Crystal; Symmetry; Case; Theory; Remark; Result; experimental value
CdSnSbBi; R3m; -; PBEsol; -; "near-Fermi-level density of states (DOS, window half-width ≈ 0.2 eV) 0.182 states/eV per atom; average vF 5.015 10⁵ m/s"; -
HfCoNiSi2; C2/m; (010) surface, 7.4 Å film; r2SCAN; -; near-Fermi-level density of states (DOS, window half-width ≈ 0.2 eV) 0.835 states/eV per atom; -
(010) orthorhombic In2AlP2Sb surface; Imm2, no. 44; 6.4 Å film; r²SCAN+D4; doubtful: it includes the strain energy of another functional's geometry; surface energy per unit area 0.81 J/m^2; -
rhombohedral Mg4GaBi; R-3m, no. 166; silver substitutional on magnesium (Ag_Mg) (10-fold site), 1 in 16; r2SCAN; -; near-Fermi-level density of states (DOS, window half-width ≈ 0.4 eV) 0.134 states/eV per atom; -
(11-20) 3R-CuInO2 surface; -; 10.1 Å film; PBEsol+D3; -; E_vac − E_VBM 4.70 eV; -
ThCo2As2; -; (100) film, about 8 Å thick (on the ordered crystal's own axes); LDA; -; work function φ 4.25 eV; -
marcasite-type RuAs2; Pnnm; -; PBE; -; "lattice parameter a 5.486 Å; b 6.241 Å; lattice parameter c 3.009 Å; mass density 8.089 g/cc; ⟨dNN⟩ 2.464 Å; minimum atomic pair distance r_min 2.464 Å"; a = 5.41, b = 6.17 Å (on the paper's own axes), density 8.364 g/cm³ (loellingite, 298 K)
(110) orthorhombic ordered Hf0.5Ti0.5GeSi surface; F222, no. 22; 4.3 Å film; PBE; -; calculated bandgap 0.00 eV; -
(100) orthorhombic RuB2 surface; Pmmn, no. 59; 4.3 Å film; r2SCAN; -; work function φ 4.91 eV; -
FeSb3 skutterudite; -; bismuth substitutional on antimony (Bi_Sb), 1 in 24; PBE; -; "near-Fermi-level density of states (DOS, window half-width ≈ 0.4 eV) 0.732 states/eV per atom; spin polarisation near the Fermi level -67.07 %; net spin magnetisation per cell 7.698 Bohr magnetons; maximum local spin moment 1.008 Bohr magnetons"; -
ordered GeS0.5Se0.5; -; indium substitutional on germanium (In_Ge) (next to 2 S and 1 Se) in a sheet, 1 in 16; LDA; -; work function φ 4.66 eV; -
monoclinic YSc2Al3N6; Cm, no. 8; -; PBE; -; formation energy per atom -1.33 eV atom⁻¹; -
4H-SnS2; -; -; r²SCAN+rVV10; -; calculated minimum direct band gap 1.726 eV; SnS2 (CdI2 type, P-3m1): smallest direct gap 2.88 eV (single crystal, forbidden direct transitions, optical absorption)
trigonal In3Ga2AlSb6; P3m1, no. 156; tin substitutional on indium (Sn_In) (site 3 of 3), 1 in 9; PBE+D3(BJ); doubtful: it includes the strain energy of another functional's geometry; substitution energy E_sub 0.50 eV; -
SrH2; -; thin (111)-oriented layer, about 10 Å thick; PBE; -; EA 2.48 eV; -
monoclinic ZrSnS4; P2/m, no. 10; 2D sheet, 2 layers; HSE06; -; EA 6.15 eV; -
In3Ga4AlP8; Pm; neutral In vacancy (site 1 of 3), 32-atom cell, from the pure elements; LDA; doubtful: it includes the strain energy of another functional's geometry; E_form 4.26 eV; -
hexagonal ordered Ge0.75Si0.25; P6_3mc, no. 186; neutral germanium vacancy (V_Ge) (next to 1 Ge and 3 Si), 32-atom cell, Ge-rich; MACE-MPA-0 (machine-learned potential); -; E_form 2.60 eV; -
tetragonal Fe2As; -; germanium substitutional on arsenic (Ge_As), 25% Ge; r2SCAN; -; "near-Fermi-level density of states (DOS, window half-width ≈ 0.4 eV) 0.598 states/eV per atom; spin polarisation near the Fermi level -38.31 %; net spin magnetisation per cell 21.79 Bohr magnetons; maximum local spin moment 2.915 Bohr magnetons"; -
GeSc2SeTe3; Imm2; -; LDA; -; atomic volume 25.7 Å³ per atom; -
Sb4SeSTe4; P1; Bi substituting for Te (site 1 of 4), 1 in 12; PBE; -; substitution energy E_sub 0.49 eV; -
rhombohedral ordered Na0.5Li0.5TaO3; R3, no. 146; -; PBE; -; hole effective mass (harmonic mean over directions) 2.658 m0; -
monoclinic FeMo2Ni2; C2/m, no. 12; -; LDA; "not the ground state; doubtful: it includes the strain energy of another functional's geometry"; formation energy per atom 0.01 eV atom⁻¹; -
Al5P4As; I-4; (100) surface, 13.2 Å film; revPBE; -; EA 4.48 eV; -